## InGaTeSe (P2/m), -0.8% uniaxial strain along [001]
r²SCAN results
atomic volume: 25.7 A^3/atom

## simple cubic germanium
LDA results
atomic volume: 19.1 A^3/atom
experimental value: Ge (Fd-3m): volume 22.64 Å³/atom (298 K, diffraction)

## rhombohedral LuScSe$_3$ (R$\bar{3}$c)
PBEsol results
atomic volume: 26.4 A^3/atom

## L12 Ag$_3$Mg, +1.5% (001) biaxial strain
EAM (force field) results
atomic volume: 18.3 A^3/atom
experimental value: unstrained Ag3Mg (Pm-3m): volume 17.34 Å³/atom (diffraction)

## Hf2ZrO6 (P-3m1)
PET-OMAD-S (machine-learned potential) results
atomic volume: 10.7 A^3/atom

## Al4Te2SeS (Cm)
PET-OMAD-S (machine-learned potential) results
atomic volume: 23.9 A^3/atom

## tetragonal CoNiSi$_4$ (P4/mmm)
PBEsol results
atomic volume: 12.6 A^3/atom

## rhombohedral AlInMgO$_4$ (R3m)
SevenNet-0 (machine-learned potential) results
atomic volume: 11.5 A^3/atom

## wurtzite zinc monosulfide (P6$_3$mc)
PW91 results
atomic volume: 20.1 A^3/atom
experimental value: volume 19.81 Å³/atom (diffraction)

## face-centered cubic iridium
r²SCAN results
atomic volume: 14.3 A^3/atom
experimental value: volume 14.15 Å³/atom (diffraction)

## hexagonal Ga$_4$N$_3$P (P$\bar{6}$m2)
GFN1-xTB (tight binding) results
atomic volume: 18.9 A^3/atom

## rutile (titanium(IV) oxide), -1.2% strain applied along the [001] axis
PET-OMAD-S (machine-learned potential) results
atomic volume: 10.3 A^3/atom
experimental value: unstrained TiO2 (P42/mnm): volume 10.40 Å³/atom (diffraction)